First-principles data

FeK2Ge3Se8 (#4) | PBEsol (remark: in its own antiferromagnetic order) | magnetic moment per atom: 0.00 μ_B/atom
lorándite TlAsS2, r2SCAN+rVV10 optimized structure | HSE06 | calculated smallest valence-to-conduction band separation at the same k-point: 2.39 eV; vs measured: band gap = 1.8 eV (lorandite)
α-NiS (#194) | HSE06+D3 (remark: D3 may have made this false) | c33: 208 GPa | c44: 54.2 GPa | c66: 59.7 GPa
Mg2Si (#225) | LDA | frequency of the highest optical mode at Γ with LO–TO splitting: 348 cm^-1 | wavenumber of the LO mode at the zone centre: 348 cm^-1; vs measured: zone-centre LO phonon = 350 cm⁻¹ (300 K, free-carrier Drude term subtracted, dispersive Fourier reflection spectroscopy)
rock-salt KF, at the r2SCAN geometry | G₀W₀@r2SCAN | calculated smallest valence-to-conduction band separation at the same k-point: 10.62 eV; vs measured: band gap = 10.8 eV
diaspore (AlO2H) | r2SCAN0 | lattice parameter a: 9.353 Å | lattice parameter b: 2.824 Å | lattice constant c: 4.383 Å; vs measured: a = 9.421, b = 2.845, c = 4.401 Å (diffraction, on the paper's own axes)
rock-salt PbSe (#225) | AM05 | calculated smallest valence-to-conduction band separation at the same k-point: 0.26 eV; vs measured: smallest direct gap = 0.29 eV (rocksalt, 300 K)
ReSi (#198) | r2SCAN0 | V/N: 13.3 Å³/atom; vs measured: volume = 13.61 Å³/atom (diffraction)